First-principles data

PBEsol run on AlIn3Cu4O8 [C2/m, monoclinic], +1.5% biaxial strain in the (001) plane finished: lattice constant a = 11.78 Å, lattice constant b = 3.228 Å, lattice constant c = 11.06 Å, density = 6.046 g/cm³, mean distance to the nearest neighbour = 1.913 Å, shortest distance from Cu to its first shell of neighbours = 1.825 Å
r2SCAN+D4 run on Al3NPAs [P3m1, trigonal] finished: theoretical band gap = 0.0 eV
r²SCAN run on Ni2PdCo2 [R-3m, rhombohedral], at 5 GPa finished: net moment = 1.1 μB per atom
PBEsol run on NbS2, sheet finished: work function = 5.4 eV
SCAN run on AlIn [R-3m, rhombohedral] finished: theoretical band gap = 0.0 eV
PBEsol run on MoWN2 [P-3m1, trigonal] finished: density = 12.92 g/cm³, mean distance to the nearest neighbour = 2.166 Å, lattice constant a = 2.832 Å, lattice constant c = 5.696 Å, mean distance from the W site to its 6 nearest neighbours = 2.164 Å
PBE+D3(BJ) run on AuInP2O6 [C2, monoclinic] finished: density = 5.904 g/cm³, mean distance to the nearest neighbour = 1.714 Å, lattice constant a = 5.329 Å, lattice constant b = 9.272 Å, lattice constant c = 5.720 Å, β of the conventional cell = 110.8 °
LDA run on zinc silicon nitride (ZnSiN2) [P3m1, trigonal] (remark: doubtful) finished: mean electron mass = 0.53 electron masses
PBEsol run on NiK2O2 [I4/mmm, tetragonal], -2% biaxial strain in the (001) plane (remark: without LO-TO splitting) finished: top optical phonon = 827 cm⁻¹
rSCAN run on MnAu2 [I4/mmm], +1.6% biaxial strain in the (001) plane finished: volume = 17 Å³ per atom
PBEsol run on ferroelectric LiTaO3 [R3c], +1% uniaxial strain along [11-20], other dimensions held finished: energy relative to the unstrained cell = 0.586 meV/atom, uniaxial stress, positive in tension = 2.309 GPa
LDA run on yttrium niobate (YNbO4) [P-4m2, tetragonal], at 15 GPa finished: theoretical band gap = 1.4 eV [measured: YNbO4 (C2/c) at ambient pressure: band gap = 4.1 eV (powder, absorption edge and luminescence excitation)]
HSE06+D3(BJ) run on SnGeO4, 2D form finished: theoretical band gap = 4.4 eV
PBE run on Pt3Ag [Pm-3m, cubic], on the lattice of CuPt3 finished: theoretical band gap = 0.0 eV
GFN1-xTB (tight binding) run on CuAu-ordered GaInP2 finished: elastic constant C44 = 42.38 GPa
PBE run on phosphorus trioxide (P2O3) [P-3m1, trigonal], at 3 GPa finished: density of states within about 0.2 eV of the Fermi level = 0.132 states/eV per atom
PBEsol run on IrMoTi2 [Fm-3m, cubic] finished: density = 10.84 g/cm³, mean distance to the nearest neighbour = 2.673 Å, lattice constant a = 6.174 Å, mean distance from the Ir site to its 8 nearest neighbours = 2.673 Å
SevenNet-l3i5 (machine-learned potential) run on Sc3In5N8 [P222, orthorhombic] finished: energy of formation = -0.6 eV per atom
PET-OMAD-S (machine-learned potential) run on MoTiHf2N4 [R3m, rhombohedral], +0.75% biaxial strain in the (11-20) plane finished: volume = 11 Å³ per atom
PET-OMat-S (machine-learned potential) run on disilicon dinitride oxide (Si2N2O) [Cmc2_1, orthorhombic], +2.4% uniaxial strain along [010], other dimensions held finished: energy relative to the unstrained cell = 5.353 meV/atom, uniaxial stress, positive in tension = 5.888 GPa
SevenNet-l3i5 (machine-learned potential) run on rutile (titanium dioxide) finished: energy of formation = -3.0 eV per atom [measured: formation enthalpy = -944.75 kJ/mol (rutile, 298.15 K, oxygen combustion calorimetry)]
PBE run on Ta4Ru2C3N3 [P-62m] finished: volume = 11 Å³ per atom
PBE+U run on RbGd2Si4 [Ima2] finished: lattice constant a = 9.722 Å, lattice constant b = 18.17 Å, lattice constant c = 8.074 Å
LDA run on FeOsLi2N6 [R-3, rhombohedral], at 16 GPa finished: net moment = 0.0 μB per atom
MACE-MPA-0+D3(BJ) (machine-learned potential) run on germanium carbide (GeC) [P6_3/mmc, hexagonal], at 2 GPa finished: volume = 15 Å³ per atom
MACE-MPA-0 (machine-learned potential) run on ZrP2S6 [Fdd2] finished: bulk modulus = 8 GPa
HSE06@PBE run on AlSr2SbO6 [Fm-3m, cubic], +0.75% uniaxial strain along [110] finished: theoretical band gap = 3.6 eV
GFN1-xTB (tight binding) run on carbon (C), 2D form, +1.2% biaxial strain in its plane finished: lowest optical phonon at the zone centre (negative if imaginary) = 780.1 cm⁻¹
LDA run on Hf3S3Te2Se [P31m, trigonal] (remark: doubtful) finished: density of states within about 0.2 eV of the Fermi level = 0.122 states/eV per atom
PBE run on Cd4SSe2Te [Pm, monoclinic] finished: energy of formation = -0.6 eV per atom
r²SCAN run on xenotime-type lutetium phosphate finished: lowest optical phonon at the zone centre (negative if imaginary) = 120.1 cm⁻¹
PET-OMat-S (machine-learned potential) run on Ti2ZrNb2N5 [Cm, monoclinic] finished: volume = 11 Å³ per atom